Simulation summary

We ran vdW-DF3-opt1 on rhombohedral MoTa2N3 in R32 (-1% uniaxial strain along [0001]) and found that its theoretical band gap is 0.00 eV.
We ran SevenNet-l3i5 (machine-learned potential) on rhombohedral TaTlF6 in R-3m and found that its average volume per atom is 18.9 Å³ per atom.
We ran HSE06 on tetragonal TaBiS4 in I4_1/a and found that its theoretical smallest direct gap is 1.719 eV.
When hexagonal AlTiB4 in P6/mmm (1 + 1 superlattice) is calculated with rSCAN, the average volume per atom is 8.5 Å³ per atom.
We ran rVV10 on trigonal MoTiNbS6 in P3m1 and found that its formation enthalpy is -1.13 eV/atom.
We ran PBE0 on trigonal Zn5MgSe6 in P3m1 and found that its theoretical smallest direct gap is 3.221 eV.
We ran PBEsol on A15 V3Sb in Pm-3n (remark: doubtful: the average over energy may be far from the value at the Fermi level itself, and can even change the other way) and found that its DOS near EF (about ±0.2 eV) is 0.630 states/eV per atom.
When CaAlGaTe4 in Ama2 is calculated with r2SCAN (remark: doubtful), the average ε∞ is 7.696 and the polarization-averaged long-wavelength refractive index is 2.774.
We ran MACE-MPA-0 (machine-learned potential) on triclinic SnGe7Si4 in P1 and found that its formation enthalpy is 0.03 eV/atom.
When monoclinic HgCd3MgSeTe4 in Cm is calculated with PET-OMAD-S (machine-learned potential), the shear sound speed (polycrystalline) is 1.472 km/s and the θD^el is 153.9 K.
We ran HSE06 on fluorite-type platinum dialuminide in Fm-3m (+2.25% shear strain between [001] and [110]) and found that its softest optical mode frequency at q = 0 (negative if unstable) is 230.3 cm⁻¹.
We ran MS0 on fcc gold (+1.5% uniaxial strain along [111]) and found that its average volume per atom is 16.8 Å³ per atom. When unstrained Au (Fm-3m) is measured, the volume is 16.96 Å³/atom (diffraction).
When cubic Au7V in Fm-3m is calculated with PBEsol, the DOS near EF (about ±0.2 eV) is 0.711 states/eV per atom, the spin polarisation near the Fermi level is 45.44 % and the highest spin moment of any atom is 2.656 μ_B.
When hexagonal SnLaAl in P6_3/mmc is calculated with r2SCAN, the ħω_p (directional average) is 2.053 eV, the ab-plane unscreened plasma frequency is 2.279 eV, the bare c-axis plasma frequency ωp,c is 1.501 eV, the orientation-averaged ρλ product is 63.17 10⁻¹⁶ Ω m², the in-plane ρ0 × λ (⊥ c) is 52.58 10⁻¹⁶ Ω m² and the ρλ product along [001] is 105.8 10⁻¹⁶ Ω m².
We ran HSE06 on RbMgCuSe2 in Cmme and found that its effective mass of electrons is 0.43 m_0.
When tetragonal dibarium germanate (Ba2GeO4) in I4/mmm is calculated with r²SCAN+D3(BJ), the static dielectric constant κ is 28.4.
When Zr2Zn3Si in Pmm2 is calculated with PBEsol, the formation enthalpy is -0.47 eV/atom.
We ran MS2 on tetragonal CuAuSrSi2 in I-4m2 (-1.6% uniaxial strain along [001]) and found that its DOS near EF (about ±0.2 eV) is 0.310 states/eV per atom.
We ran r²SCAN+SOC on tetragonal Ga2CuAuSe4 in I-42m and found that its average volume per atom is 23.1 Å³ per atom.
When trigonal NiRuSrO6 in P312 is calculated with PBEsol+SOC, the DOS near EF (about ±0.2 eV) is 0.531 states/eV per atom, the highest spin moment of any atom is 1.057 μ_B and the magnitude of the largest atomic orbital magnetic moment is 0.064 μ_B.
We ran r2SCAN on YHf2Rh3 in P4/mmm and found that its lattice parameter a is 3.229 Å, its unit-cell edge length c is 10.53 Å, its density is 11.42 g/cc and its mean NN distance is 2.803 Å.
When orthorhombic AgNa2RbO2 in Pnnm is calculated with LDA+U, the average volume per atom is 17.7 Å³ per atom.
When ScAlN2 in P-4m2 (+2% biaxial strain in the (001) plane) is calculated with GW (G0W0@HSE06), the theoretical band gap is 3.65 eV.
When tetragonal AlSr2O3H in I4mm is calculated with AFQMC, the cohesive energy of the solid is 5.192 eV/atom.